1. ZnHgS2 (R3m, rhombohedral): r2SCAN+rVV10 volume 22 Å³ per atom
2. Ni5V4 (I4/mmm, tetragonal), spin polarization neglected: r²SCAN volume 12 Å³ per atom
3. MoWNb2 (Immm, orthorhombic): r²SCAN volume 17 Å³ per atom
4. Ir6Ti2B (Fm-3m, cubic): r²SCAN volume 14 Å³ per atom
5. Sc2BiO2 (I4/mmm, tetragonal): r²SCAN volume 17 Å³ per atom
6. Cu3IrY2 (P2_1/m, monoclinic), spin polarization neglected: r²SCAN volume 18 Å³ per atom
7. ZnSr2S3 (Pnma, orthorhombic): PBEsol volume 23 Å³ per atom
8. Mn4Zr3Ge4 (Immm, orthorhombic): r²SCAN volume 17 Å³ per atom
9. RuC4O4 (Ibam, orthorhombic): r2SCAN+rVV10 volume 15 Å³ per atom [measured: RuC4O4 (P21/c): volume 15.91 Å³/atom (diffraction)]
10. SnAlMg14 (P-6m2, hexagonal): r²SCAN volume 22 Å³ per atom
11. Al2Zn2Ce (I4/mmm, tetragonal): r²SCAN volume 19 Å³ per atom
12. Ti2N2F (I4/mmm, tetragonal): r²SCAN volume 11 Å³ per atom
13. Mg3SrSiN4 (I4_1/a, tetragonal): r²SCAN volume 12 Å³ per atom [measured: volume 12.40 Å³/atom (293 K, diffraction)]
14. Al6Fe5Mn (Cmmm, orthorhombic): r²SCAN volume 13 Å³ per atom
15. LaLuO3 (Pnma): r²SCAN volume 15 Å³ per atom
16. Hf8Ge(CN2)15N2 (P1): r2SCANh volume 16 Å³ per atom